First-principles data

MnFeCo3Ni3 (R-3m) | MEAM (force field) | V/N: 11.2 Å3/atom
Al2NP (P3m1), +1% (0001) biaxial strain | DFT (LDA) | V/N: 14.8 Å3/atom
TaGeC2 (P63mc) | DFT (LDA) (remark: without LO-TO splitting) | highest optical phonon frequency at Γ: 653 1/cm
CrBiO3 (P4mm), pressurized to 6 GPa | DFT-r2SCAN | maximum spin magnetic moment on a single atom: 2.734 Bohr magnetons [expt.: CrBiO3 (C2/c) at ambient pressure: ordered moment = 2.55 μB (for Cr, by neutron diffraction)]
ZnSnO2 (P21/m) | r2SCAN+rVV10 | calculated lowest direct band-gap energy E_dir: 1.568 eV
ZnIn2Se4 (I-4), +0.75% biaxial strain in the (001) plane | DFT-HSE06 | calculated lowest direct band-gap energy E_dir: 1.958 eV [expt.: unstrained ZnIn2Se4 (thiogallate, I-4): smallest direct gap = 1.82 eV (300 K, optical)]
ThNi5 (P6/mmm), +1.5% biaxial strain in the (0001) plane | DFT-PBEsol | density of states within about 0.2 eV of the Fermi energy: 1.091 states/eV per atom | spin polarisation in the vicinity of the Fermi level: -22.19 % | maximum spin magnetic moment on a single atom: 0.259 Bohr magnetons | strain-induced change in total energy: 6.224 meV/atom | half-trace of the in-plane stress tensor (compression negative): 4.653 GPa
GaInSe2 (P3m1), -3% strain applied along the [11-20] axis | rev-vdW-DF2 | unit-cell edge length a: 3.912 Å | cell length c: 33.05 Å | crystal density: 5.297 g cm⁻³ | average nearest-neighbour interatomic distance: 2.562 Å | shortest center-to-vertex distance in the In coordination polyhedron: 2.630 Å | maximum first-shell bond length around indium: 2.794 Å
WTiO4 (I-4m2), -1.5% biaxial strain in the (001) plane | DFT-r2SCAN | calculated bandgap energy: 0.00 eV
Fe3RuW2 (Ama2) | PW91 | magnetic moment: 0.36 μ_B/atom
Y2HfSiO7 (Cm), -0.5% uniaxial strain along [001] | DFT (LDA) (remark: doubtful) | harmonic average of the effective mass of holes over crystal directions: 1.614 m_0
ScNbNi2 (Pm), +3% uniaxial strain along [001] | DFT-PBE | density of states within about 0.2 eV of the Fermi energy: 0.797 states/eV per atom | average v_F: 1.979 10⁵ m/s | strain-induced change in total energy: 2.191 meV/atom | uniaxial stress (tension positive): 1.894 GPa
Re2Sn2S7Se (P3m1), +1% (0001) biaxial strain | PBE+D3(BJ) | density of states within about 0.4 eV of the Fermi energy: 0.330 states/eV per atom | strain-induced change in total energy: 2.769 meV/atom | half-trace of the in-plane stress tensor (compression negative): 2.329 GPa
Ga2AlSb3 (I-4m2) | HSE06@PBE | calculated bandgap energy: 1.02 eV
rosiaite-type CaSb2O6 | HSE06@PBE | calculated lowest direct band-gap energy E_dir: 4.914 eV
Ni, spin-unpolarized | DFT-PBE (remark: doubtful: the average over energy may be far from the value at the Fermi level itself, and can even change the other way) | density of states within about 0.4 eV of the Fermi energy: 2.176 states/eV per atom